Computed values

Q: What does MACE-MPA-0 (machine-learned potential) give for boron thiophosphate (I-4, No. 82)?
A: The ΔE_f is -0.3 eV/atom.

Task: estimate the PET-OMat-S (machine-learned potential) result for Ta2W3 (Fmmm, No. 69).
Answer: ΔE_f 0.0 eV/atom

Task: estimate the PBE+D3(BJ) result for a sheet of InTe (R3m) (1 layer).
Answer: ΔE_f -0.2 eV/atom

Task: estimate the PBE+D3(BJ) result for Hf3TiS8 (P2/m).
Answer: ΔE_f -1.6 eV/atom

Task: estimate the rev-vdW-DF2 result for orthorhombic PdSn (remark: doubtful: it includes the strain energy of another functional's geometry).
Answer: ΔE_f -0.4 eV/atom

Task: estimate the PBE+D3 result for a free-standing 2D crystal of AlGaIn4Se6 (remark: doubtful: it includes the strain energy of another functional's geometry).
Answer: ΔE_f -0.5 eV/atom

Task: estimate the DFT (r2SCAN) result for barium silicide (I41/amd, No. 141) (remark: doubtful: it includes the strain energy of another functional's geometry).
Answer: ΔE_f -0.3 eV/atom
Experimentally, BaSi2 (Pnma) has a formation enthalpy of -36.6 kcal/mol (298 K).

Q: What does DFT-PBE give for GaNbSi2 (P21, No. 4) (remark: doubtful: it includes the strain energy of another functional's geometry)?
A: The ΔE_f is -0.1 eV/atom.

Q: What does PET-OMAD-S (machine-learned potential) give for LiAlS2 (I-42d)?
A: The ΔE_f is -1.3 eV/atom.

Task: estimate the DFT (r2SCAN) result for HfO6Pb2Zr (Imm2, No. 44).
Answer: ΔE_f -2.8 eV/atom

Task: estimate the SevenNet-l3i5 (machine-learned potential) result for La9Pd5Pt (P1, No. 1).
Answer: ΔE_f -0.7 eV/atom

Task: estimate the DFT (LDA) result for Mo4Nb3 (C2/m, No. 12) (remark: doubtful: it includes the strain energy of another functional's geometry).
Answer: ΔE_f -0.1 eV/atom

Q: What does DFT-PBE give for Ti5C2N3 (I4/mmm)?
A: The ΔE_f is -1.5 eV/atom.

Q: What does PET-OMAD-S (machine-learned potential) give for Li2CuVS4 (P-42m)?
A: The ΔE_f is -0.9 eV/atom.

Q: What does PBE+D3(BJ) give for AuSbTe2 (R3m, No. 160) (remark: doubtful: it includes the strain energy of another functional's geometry)?
A: The ΔE_f is 0.0 eV/atom.

Q: What does DFT-PBEsol give for NbO4V (I41md, No. 109)?
A: The ΔE_f is -2.6 eV/atom.

Task: estimate the DFT (LDA) result for Ge2LiN3 (Cmc21, No. 36) (remark: doubtful: it includes the strain energy of another functional's geometry).
Answer: ΔE_f -0.7 eV/atom

Task: estimate the rVV10 result for Ge2Hf3 (P4/mbm, No. 127) (remark: doubtful: it includes the strain energy of another functional's geometry).
Answer: ΔE_f -0.6 eV/atom

Q: What does r2SCAN+rVV10 give for Al2F10FeMn (C2/m, No. 12)?
A: The ΔE_f is -3.4 eV/atom.

Q: What does DFT-PBE give for CHf2N2Zr (C2, No. 5)?
A: The ΔE_f is -1.5 eV/atom.

Q: What does vdW-DF-cx give for β-YPS (remark: doubtful: it includes the strain energy of another functional's geometry)?
A: The ΔE_f is -3.4 eV/atom.

Q: What does DFT-PBEsol give for Al6IrNi2PtRh2 (I4mm, No. 107) (remark: doubtful: it includes the strain energy of another functional's geometry)?
A: The ΔE_f is -0.9 eV/atom.

Task: estimate the PET-OMAD-S (machine-learned potential) result for AlV (P-6m2, No. 187).
Answer: ΔE_f -0.1 eV/atom

Task: estimate the PET-OMat-S (machine-learned potential) result for trinickel carbide (R-3c, No. 167).
Answer: ΔE_f 0.0 eV/atom
Measurements on Ni3C (hexagonal, R-3c) find a formation enthalpy of 36 kJ/mol (298 K).

Task: estimate the PBE+D3 result for a free-standing 2D crystal of BiSbSeTe2 (Pm, No. 6) (thickness 1 layer) (remark: doubtful: it includes the strain energy of another functional's geometry).
Answer: ΔE_f -0.2 eV/atom

Q: What does SevenNet-0 (machine-learned potential) give for SnTiO4 (P312)?
A: The ΔE_f is -2.2 eV/atom.

Task: estimate the DFT (LDA) result for L10 AuCu (remark: doubtful: it includes the strain energy of another functional's geometry).
Answer: ΔE_f 0.0 eV/atom
In the lab, it shows a formation enthalpy of -18 kJ/mol (at 320 K, by liquid tin solution calorimetry).

Task: estimate the DFT-PBE result for Al2NiRu (P4/mmm, No. 123).
Answer: ΔE_f -0.7 eV/atom

Q: What does DFT-PBE give for AlBP4Sc2 (Cm, No. 8) (remark: doubtful: it includes the strain energy of another functional's geometry)?
A: The ΔE_f is -0.5 eV/atom.

Q: What does DFT-PBE give for HfTiGe2Si2 (C2)?
A: The ΔE_f is -0.4 eV/atom.

Q: What does DFT (LDA) give for Al3InP2Sb2 (Fmm2) (remark: doubtful: it includes the strain energy of another functional's geometry)?
A: The ΔE_f is -0.3 eV/atom.

Q: What does SevenNet-0 (machine-learned potential) give for Ag2Al5 (R-3m)?
A: The ΔE_f is 0.0 eV/atom.